First-principles data

AlW₅Ti₆ (Immm) / PBEsol+DMFT / calculated band gap: 0.00 eV
NiBa₂F₆ (P-3m1) / rSCAN (remark: doubtful: it includes the strain energy of another functional's geometry) / formation energy: -3.59 eV per atom
Ir₂Si (P-62m) / DFT-LDA (remark: doubtful: it includes the strain energy of another functional's geometry) / formation energy: -0.35 eV per atom
ordered Na₀.₇₅Li₀.₂₅O (Amm2) / r²SCAN (remark: doubtful: it relaxed to a cell whose proportions differ from the given one's by over 8%) / formation energy: -1.23 eV per atom
SnCuAg₂Se₄ (I-4) / SevenNet-l3i5 (machine-learned potential) / lowest optical phonon at the zone centre (negative if imaginary): 31.30 cm⁻¹
GaAuNa₂F₆ (C2/m), (100) plane strained biaxially by -1% / HSE / volume: 14.6 Å³ per atom
PtHf₃Se₈ (P-1), ordered, space group P-1 / r²SCAN+D3(BJ) / calculated band gap: 0.41 eV
CdCu₂GeS₂Te₂ (Ama2), (100) plane strained biaxially by +1.6% / r²SCAN / lattice constant a: 7.932 Å / lattice constant b: 8.448 Å / lattice constant c: 11.70 Å / density: 5.349 g/cm³ / mean distance to the nearest neighbour: 2.439 Å / shortest distance from Ge to its first shell of neighbours: 2.339 Å
CuMgSTe (P4/mmm), under 1.5 GPa pressure / SCAN / density of states within about 0.2 eV of the Fermi level: 0.392 states/eV per atom / mean Fermi velocity: 5.142 10⁵ m/s
ScLaSi (I4/mmm) / PET-OMat-S (machine-learned potential) / volume: 25.4 Å³ per atom
CrAs₂Se₆ (R3), (0001) plane strained biaxially by +2.4% / r²SCAN+rVV10 / volume: 26.6 Å³ per atom
ordered Hf₀.₅Ti₀.₅PtS₄ (P2/m) / rMS-RPBEl (remark: doubtful) / mean electron effective mass: 0.51 electron masses
Pd₄RuFe₃Sc₈ (I4/mmm), +1% uniaxial strain parallel to [001] / r²SCAN / density of states within about 0.4 eV of the Fermi level: 0.338 states/eV per atom / energy relative to the unstrained cell: 0.816 meV/atom / uniaxial stress, positive in tension: 1.776 GPa
φ-In₂Ag (I4/mcm), +1.5% strain along [001], no Poisson relaxation / GGA-PBEsol / density of states within about 0.2 eV of the Fermi level: 0.387 states/eV per atom
Co9AgCu2 (P-1), P-1 order with 50% unlike pairs / HSE / net magnetic moment: 1.43 μB per atom
Pb₃Cd₂O₈ (C2/m), constrained to the Cd₂Sn₃O₈ lattice / HSE / calculated smallest direct gap: 1.863 eV
Lu₃O₄Br (P4/mmm) / DFT-LDA / volume: 15.3 Å³ per atom
LaLuAl2O6 (P4/mmm) / r²SCAN / volume: 10.3 Å³ per atom
WMo2CrC4 (Cm) / SevenNet-l3i5 (machine-learned potential) / bulk modulus: 352 GPa
Sc₃As₂S (P-3m1) / GGA-PBEsol / elastic constant C33: 158.0 GPa / elastic constant C44: 81.25 GPa / Poisson's ratio (Hill average): 0.230 / longitudinal speed of sound in a polycrystal: 6.246 km/s / transverse speed of sound in a polycrystal: 3.699 km/s / elastic Debye temperature: 457.4 K
Sc₆C (P-31m) / MACE-MPA-0 (machine-learned potential) / elastic constant C44: 16.93 GPa / Poisson's ratio (Hill average): 0.276 / longitudinal speed of sound in a polycrystal: 5.076 km/s / transverse speed of sound in a polycrystal: 2.822 km/s / elastic Debye temperature: 335.3 K
GaPdF₆ (C2/m) / rev-vdW-DF2 / formation energy: -1.88 eV per atom
B11 AgTi (P4/nmm) / r²SCAN / lattice constant a: 2.898 Å / lattice constant c: 8.156 Å / density: 7.548 g/cm³ / mean distance to the nearest neighbour: 2.843 Å / shortest distance from Ti to its first shell of neighbours: 2.788 Å / longest distance from Ti to its first shell of neighbours: 2.931 Å [experiment: a = 2.903 Å]
Nb₂BaLi₂O₇ (I4/mmm) / SCAN / formation energy: -2.88 eV per atom